## BaSrPd4As4 (C2/m)
GGA-PBE results
unit-cell parameter a: 11.33 Å
unit-cell edge length b: 4.492 Å
c: 9.013 Å
mass per unit volume: 7.493 g cm⁻³
mean nearest-neighbour (NN) spacing: 2.719 Å
angle β between the conventional lattice vectors a and c: 113.4 degrees

## cubic perovskite yttrium orthoaluminate
r²SCAN results
unit-cell parameter a: 3.681 Å
mass per unit volume: 5.456 g cm⁻³
mean nearest-neighbour (NN) spacing: 1.993 Å
d_min(Al–any atom): 1.841 Å
lab value: YAlO3 (perovskite, Pnma): density 5.37 g/cm³ (single crystal)

## Ta2VN3 (P-6)
GGA-PBEsol results
unit-cell parameter a: 5.085 Å
c: 2.819 Å
mass per unit volume: 11.97 g cm⁻³
mean nearest-neighbour (NN) spacing: 2.046 Å

## tetragonal AuIn (P4/mmm)
r²SCAN results
unit-cell parameter a: 3.768 Å
c: 2.898 Å
mass per unit volume: 12.59 g cm⁻³
mean nearest-neighbour (NN) spacing: 2.898 Å

## monoclinic Sc2InAlN4 (P2/m), -0.5% biaxial strain in the (001) plane
DFT-LDA results
unit-cell parameter a: 5.281 Å
unit-cell edge length b: 3.118 Å
c: 5.438 Å
mass per unit volume: 5.661 g cm⁻³
mean nearest-neighbour (NN) spacing: 2.155 Å
d_min(Al–first shell): 2.108 Å

## monoclinic Mo2SiGe3 (Pm), at 15 GPa
r²SCAN results
unit-cell parameter a: 6.116 Å
unit-cell edge length b: 3.342 Å
c: 8.368 Å
mass per unit volume: 8.503 g cm⁻³
mean nearest-neighbour (NN) spacing: 2.506 Å
d_min(Ge–first shell): 2.437 Å

## monoclinic SnGe6SeTe6 (Cm)
GGA-PBE results
unit-cell parameter a: 7.694 Å
unit-cell edge length b: 4.235 Å
c: 24.49 Å
mass per unit volume: 5.876 g cm⁻³
mean nearest-neighbour (NN) spacing: 2.821 Å
angle β between the conventional lattice vectors a and c: 97.81 degrees

## monoclinic Ni2GeSi (P21/m), +1% biaxial strain in the (001) plane
GGA-PBEsol results
unit-cell parameter a: 5.291 Å
unit-cell edge length b: 3.406 Å
c: 11.17 Å
mass per unit volume: 7.199 g cm⁻³
mean nearest-neighbour (NN) spacing: 2.300 Å
d_min(Ni–first shell): 2.270 Å

## Nb5Ni4P4 (I4/m)
GGA-PBE results
unit-cell parameter a: 9.990 Å
c: 3.534 Å
lab value: a = 9.93, c = 3.524 Å

## Ta2NbC3 (C2/m), +0.8% uniaxial strain along [001]
GGA-PBE results
unit-cell parameter a: 16.43 Å
unit-cell edge length b: 3.159 Å
c: 5.528 Å
mass per unit volume: 12.06 g cm⁻³
mean nearest-neighbour (NN) spacing: 2.235 Å
d_min(Ta–first shell): 2.229 Å

## rhombohedral Zr2Fe2AsI (R3m), at 10 GPa
GGA-PBE results
unit-cell parameter a: 4.135 Å
c: 20.39 Å
mass per unit volume: 8.182 g cm⁻³
mean nearest-neighbour (NN) spacing: 2.484 Å
d_min(I–first shell): 2.543 Å
maximum first-shell I–neighbour separation r_max: 2.557 Å

## ilmenite NaSbO3 (R-3), +2.4% biaxial strain in the (0001) plane
GGA-PBE results
unit-cell parameter a: 5.514 Å
c: 16.07 Å
mass per unit volume: 4.540 g cm⁻³
mean nearest-neighbour (NN) spacing: 2.106 Å
d_min(Sb–first shell): 2.037 Å
maximum first-shell Sb–neighbour separation r_max: 2.063 Å
lab value: unstrained NaSbO3 (R-3): a = 5.301, c = 15.932 Å (X-ray diffraction); unstrained NaSbO3 (brizziite, R-3): density 4.82 g/cm³ (specific gravity)